As₂SeTe₂ (R-3m, No. 166) by PBE+D4 (remark: doubtful: the gap is so narrow that the bands may be inverted) -> electron band mass 0.07 m0
Hf₃Ni₂Si₃ (Cmcm, No. 63), (100)-plane biaxial strain: +3.6% by PBEsol -> distance from hafnium to the furthest atom in its first coordination sphere 3.492 Å, perpendicular strain ε⊥ along the (100) normal -3.013 %
cubic perovskite CaO₃Ti, (001)-plane biaxial strain: -1% by PET-OMat-S (machine-learned potential) -> strain energy Es 2.769 meV per atom, average in-plane normal stress (+ tensile, − compressive) -3.850 GPa
Ag₁₇La₂ (R-3m, No. 166) by PET-OMat-S (machine-learned potential) -> bulk modulus K 75 GPa
cubic O₃W, uniaxial strain ∥ [110]: -1.5%, transverse dimensions constant by PBE -> calculated VBM–CBM gap 0.52 eV [measured: unstrained O3W (P21/c): band gap = 2.8 eV (approximate)]
GaInN₂ (C2/m, No. 12) by SevenNet-0 (machine-learned potential) -> mean atomic volume 11.7 Å3/atom
PtNi2Si6 (P-3m1) by revPBE -> electronic density of states near the Fermi level (within about 0.2 eV) 0.310 states/eV per atom
Al₂Ga₄P₅Sb (Pm, No. 6) by PBEsol -> mean atomic volume 21.5 Å3/atom
Ge₂IrNi₃Si₂ (I4mm, No. 107), -1% strain applied along the [110] axis by PBE -> mean transverse strain ε_trans 0.481 %
MoNbSe₈W₂ (P-6m2, No. 187), (0001)-plane biaxial strain: -1.5% by PBE+D3(BJ) -> electronic density of states near the Fermi level (within about 0.4 eV) 0.233 states/eV per atom, strain energy Es 6.524 meV per atom, average in-plane normal stress (+ tensile, − compressive) -3.440 GPa
olivine AsLiMnO₄, -0.5% strain applied along the [001] axis by PET-OMat-S (machine-learned potential) (remark: not the ground state) -> mean atomic volume 12.1 Å3/atom
Ga₂In₂SSe₃ (P3m1, No. 156) by HSE06@PBE -> calculated direct gap Eg,dir 1.228 eV
N₂TiW (P3m1, No. 156) by PBEsol -> electronic density of states near the Fermi level (within about 0.2 eV) 0.236 states/eV per atom, mean carrier speed at the Fermi energy 2.581 10⁵ m/s
Al₅CoNi₃Ru (Amm2, No. 38), -3% strain applied along the [010] axis by PBE -> net magnetic moment μ 0.11 μB/atom
ReWMoO9 (P2/m) by PBEsol -> average distance from the Re site to its 6 nearest neighbors 1.869 Å
Ag2CdSiSe4 (I-4) by MACE-MPA-0 (machine-learned potential) -> lowest ω_opt(Γ) (< 0 if imaginary) 19.70 cm⁻¹
L12 Au₃Pd (Pm-3m, No. 221), -1.5% strain applied along the [001] axis by EAM (force field) -> lowest ω_opt(Γ) (< 0 if imaginary) 82.38 cm⁻¹
NbP (I4₁md, No. 109), (110)-plane biaxial strain: +3% by r²SCAN -> calculated VBM–CBM gap 0.00 eV [measured: unstrained NbP (non-centrosymmetric tetragonal, I41md): band gap = 0 eV (metallic, no gap)]
Ga6S7 (P21/m) by r²SCAN -> formation energy from the elements -0.63 eV atom⁻¹
CdTi (P4/nmm, No. 129), in the unit cell of TiAg by WC (remark: doubtful) -> mean carrier speed at the Fermi energy 3.047 10⁵ m/s
SeSnTe, 2D form by r²SCAN (remark: without LO-TO splitting) -> highest-frequency Γ mode without LO–TO splitting 226 cm⁻¹
AlN₂Sc (C2/m, No. 12) by PBEsol (remark: without LO-TO splitting) -> highest-frequency Γ mode without LO–TO splitting 760 cm⁻¹
Sn2SeTe (R-3m) by LDA (remark: without LO-TO splitting) -> highest-frequency Γ mode without LO–TO splitting 132 cm⁻¹
GeSi₃Sn₄ (R3m, No. 160) by r²SCAN -> electronic density of states near the Fermi level (within about 0.2 eV) 0.154 states/eV per atom